Simulation summary

α-anhydrous beryllium sulfate | optB88-vdW | lattice constant a: 4.451 Å | c-axis length: 6.960 Å [expt.: a = 4.493, c = 6.894 Å (tetragonal)]
Cd₄As₂I₃ (Pa3̄) | rVV10 | lattice constant a: 13.260 Å [expt.: a = 12.993 Å (single crystal, X-ray diffraction)]
orthorhombic calcium metagermanate perovskite | GGA-PBEsol | lattice constant a: 5.304 Å | cell length b: 7.454 Å | c-axis length: 5.260 Å [expt.: a = 5.261, b = 5.27, c = 7.447 Å (orthorhombic GdFeO3-type perovskite, single crystal, 300 K, Pbnm setting, single-crystal X-ray diffraction, on the paper's own axes)]
iridarsenite (iridium diarsenide) (P2₁/c) | HSE06 | lattice constant a: 6.054 Å | cell length b: 6.073 Å | c-axis length: 6.161 Å | β angle: 113.10 ° [expt.: a = 6.055, b = 6.072, c = 6.159 Å (powder, on the paper's own axes)]
AlI3 (P21/c) | r²SCAN | lattice constant a: 9.841 Å | cell length b: 6.325 Å | c-axis length: 12.265 Å | β angle: 108.08 °
β-trigermanium tetranitride | optB88-vdW | lattice constant a: 8.113 Å | c-axis length: 3.109 Å [expt.: a = 8.038, c = 3.074 Å (powder)]
pyrite-type nickel disulphide | LAK | lattice constant a: 5.840 Å [expt.: a = 5.687 Å]
Heusler Mn₂VAl (Fm3̄m) | rVV10 | lattice constant a: 5.825 Å [expt.: a = 5.909 Å (L2_1 Heusler, polycrystal, 298 K, as-cast, partial atomic disorder, X-ray diffraction)]
Lu₅Sn₃ (P6₃/mcm) | LAK | lattice constant a: 8.825 Å | c-axis length: 6.426 Å
Li2WO3(TeO3) (P21/c) | r²SCAN | lattice constant a: 5.391 Å | cell length b: 12.967 Å | c-axis length: 8.521 Å
KSb (P21/c) | GGA-PBE | lattice constant a: 7.291 Å | cell length b: 7.086 Å | c-axis length: 13.570 Å | β angle: 114.97 ° [expt.: a = 7.156, b = 6.917, c = 13.355 Å (diffraction, on the paper's own axes)]
vanadium trichloride (R3̄) | optB88-vdW | lattice constant a: 5.973 Å | c-axis length: 17.240 Å [expt.: a = 6.045 Å (FeCl3 type, X-ray powder diffraction)]